First-principles data

crystal & symmetry & theory & remark & cell volume per atom [Å³ per atom] & experiment \\
\hline
BaPbTi2O6 & Amm2 & MACE-MPA-0 (machine-learned potential) & - & 13.3 & - \\
AuCrS2 & R-3m & PBE & - & 19.4 & AuCrS2 (R3m): volume = 18.78 Å³/atom (diffraction) \\
Fe4NiPd3B8 & Cm & PBE & - & 8.8 & - \\
NbMoS2Se2 & Pm & rVV10 & - & 20.7 & - \\
BaSrTi2O6 & R3m & rigid-ion Morse (force field) & doubtful: this method may have relaxed the cell to another structure than the given one & 12.5 & - \\
TiAl & P4/nmm & r2SCAN & - & 16.3 & - \\
WSnO4 & Cmmm & PBEsol & - & 12.0 & WSnO4 (Pnna): volume = 13.65 Å³/atom (diffraction) \\
SrRu2As2 & I4/mmm & PBEsol & - & 19.1 & - \\
Cs4PdNiSb4 & C2/m & PBEsol & - & 37.0 & - \\
BiAlO3 & R3m & MACE-MPA-0 (machine-learned potential) & - & 11.7 & - \\
LaTi2TaO8 & I-4m2 & r2SCAN & - & 13.2 & - \\
Al5BO & C2 & MACE-MPA-0 (machine-learned potential) & - & 17.6 & - \\
GeTiO4 & Cmmm & rigid-ion Morse (force field) & - & 9.9 & - \\
Al3GaSb4 & P-43m & SevenNet-l3i5 (machine-learned potential) & - & 30.1 & - \\
zincblende GaN & - & PBE+D3 & - & 11.7 & GaN (P63mc): volume = 11.52 Å³/atom (diffraction) \\
TiO2 & P42/nmc & PBE & - & 10.2 & TiO2 (P42/mnm): volume = 10.38 Å³/atom (diffraction) \\
Zn4Si3GeN8 & P1 & PET-MAD-S 1.6 (machine-learned potential) & - & 10.5 & - \\
HfZrTaSe6 & P312 & PBE+D3(BJ) & - & 22.9 & - \\
Ni2AlBi & Pmn2_1 & LDA & - & 15.0 & - \\
YSc2Al2N5 & C2/m & SevenNet-0 (machine-learned potential) & - & 11.2 & - \\
Cs2CdCl3F & I4mm & PBE+D3(BJ) & - & 31.4 & - \\
IrPtO4 & P-42_1m & SevenNet-0 (machine-learned potential) & - & 11.2 & - \\
In2B3AlAs6 & Cm & PET-MAD-S 1.6 (machine-learned potential) & - & 19.4 & - \\
Na4Pd3AuPb4 & C222 & PBEsol & - & 22.4 & - \\